Simulation summary

PBEsol gives the (010) CsPdBr3 surface (No. 12) (21.4 Å film) an ionization potential (IP) of 6.1 eV.

PET-OMAD-S (machine-learned potential) predicts that Ti2TaGe2 (No. 127) has a frequency of the lowest Γ-point optical mode (negative values denote imaginary frequencies) of 89.80 1/cm.

PET-OMat-S (machine-learned potential) predicts that the (100) Ta3Pd surface (No. 65) (6.9 Å film) has a surface energy of 2.5 J m-2.

PBEsol+DMFT gives the (001) surface of NiTi (P21/m) (4.6 Å film) a maximum PM-phase persistent d-shell moment of 0.194 μB, a highest instantaneous on-site magnetic moment of the d electrons of 1.669 μB and a m*/m_band of 1.267.

PET-OMat-S (machine-learned potential) gives the (010) TaCo surface (No. 63) (4.1 Å film) a surface energy of 2.6 J m-2.

r2SCAN predicts that a neutral Ni-on-Ru antisite in LaNiRuGe2 (I-4m2) (25-atom cell, from the pure elements) has a ΔE_f of 0.0 eV.

r²SCAN+SOC predicts that a Ti substitutional on Hf (TiHf) (next to 6 N) in Hf2Nb2CN3 (No. 123) (1 in 8) has a ΔE_sub of 0.1 eV.

r²SCAN+D3(BJ) gives neutral antisite Sb on the vanadium sublattice (Sb_V) in NbVGe2Sb2 (No. 99) (24-atom cell, from the pure elements) a ΔE_f of 4.9 eV.

As measured, bulk HfSe2 (1T, P-3m1) has a smallest direct gap of 2.02 eV (reflectivity). LDA (VWN) gives a sheet of HfSe2 (R-3m) (4 layers) a computed min. direct gap of 1.303 eV.

PBEsol+D3 predicts that a Pb substitutional on Sn (PbSn) (next to 4 Ag, 1 Au, 2 Cu and 3 Sn) in AuAg4CuSn4 (No. 6) (25% Pb) has a N(E) within ~0.4 eV of E_F of 0.351 states/eV per atom.

r²SCAN+rVV10 gives Fe substituting for Nb in A15 Nb3Al (Pm-3n) (1 in 24) a N(E) within ~0.4 eV of E_F of 1.120 states/eV per atom.

HISS gives a nanosheet of ordered Hf0.5Ti0.5Se1.5Te0.5 (No. 6) (2 layers) (remark: doubtful) an electron affinity χ of 4.9 eV.

r2SCAN gives CsAcS2 (No. 166) a volume of 35 Å^3/atom.

optB86b-vdW predicts that the (11-20) BaZrP2 surface (No. 166) (9.8 Å film) has a N(E) within ~0.2 eV of E_F of 0.301 states/eV per atom.

PBEsol gives Na2AlScTeSe3 (No. 12) an electron effective mass of 0.38 m_0.

r²SCAN+SOC gives the (100) PdAu4Ag4 surface (No. 139) (8.6 Å film) (remark: doubtful: it includes the strain energy of another functional's geometry) a surface energy of 1.2 J m-2.

PBEsol predicts that an Au substitutional on Pd (AuPd) (12-fold site) in PdNi2Ge2 (No. 1) (1 in 6) has a ΔE_sub of 1.0 eV.

r²SCAN+rVV10 predicts that RhNi4 (I4/m) has a magnetic moment per atom of 0.8 μB/atom.

MS0 predicts that Rb3InI4 (No. 65) has a computed widest DOS gap near the Fermi level E_F of 3.404 eV and a computed HOMO-LUMO energy gap ΔE_HL of 3.404 eV.

PET-OMAD-S (machine-learned potential) predicts that Ti6SnSb2 (No. 189) has a formation energy per atom of -0.4 eV atom⁻¹.

optB86b-vdW predicts that TiNb2Si6 (No. 21) has a N(E) within ~0.4 eV of E_F of 0.290 states/eV per atom.

optB88-vdW gives Si substituting for C in Hf2PbC (P63/mmc) (1 in 8) a N(E) within ~0.4 eV of E_F of 0.391 states/eV per atom.

r2SCAN predicts that the (100) Sr2Ga3 surface (No. 43) (15.6 Å film) has a N(E) within ~0.2 eV of E_F of 0.531 states/eV per atom.

LDA predicts that the (11-20) Hg2ZnTe3 surface (No. 156) (4.5 Å film) has an ionization potential (IP) of 5.4 eV.

r2SCAN gives Ca2Al3Si4 (P21) a N(E) within ~0.4 eV of E_F of 0.328 states/eV per atom.

TM predicts that a S substitutional on Te (STe) in Rb4HfTe4 (No. 121) (1 in 16) (remark: doubtful: it includes the strain energy of another functional's geometry) has a ΔE_sub of -0.8 eV.

PBEsol gives a neutral vacancy on the Ga sublattice (VGa) in GaAlNAs (No. 17) (32-atom cell) a N(E) within ~0.4 eV of E_F of 0.188 states/eV per atom.

HISS gives a Zr substitutional on Cr (ZrCr) in AlB2-type CrB2 (1 in 8) a N(E) within ~0.4 eV of E_F of 0.166 states/eV per atom, a spin polarization near E_F of 13.50 %, a cell spin magnetic moment of 16.95 μB and a largest local spin magnetic moment μ_spin of 2.731 μB.

HISS predicts that the (110) surface of Y5Ir4Ni (P4/mmm) (4.7 Å film) (remark: doubtful) has a N(E) within ~0.2 eV of E_F of 0.382 states/eV per atom.

HSE06 predicts that TiRh2Al (No. 139) has a N(E) within ~0.2 eV of E_F of 0.234 states/eV per atom and a mean carrier speed at the Fermi energy of 7.119 10⁵ m/s.

optB88-vdW gives a neutral Sr vacancy in SrAg6As2 (P4/mmm) (36-atom cell, from the pure elements) (remark: doubtful: it includes the strain energy of another functional's geometry) a ΔE_f of 3.5 eV.

PBEsol gives Bi2SbTe (R-3m) a formation energy per atom of 0.0 eV atom⁻¹.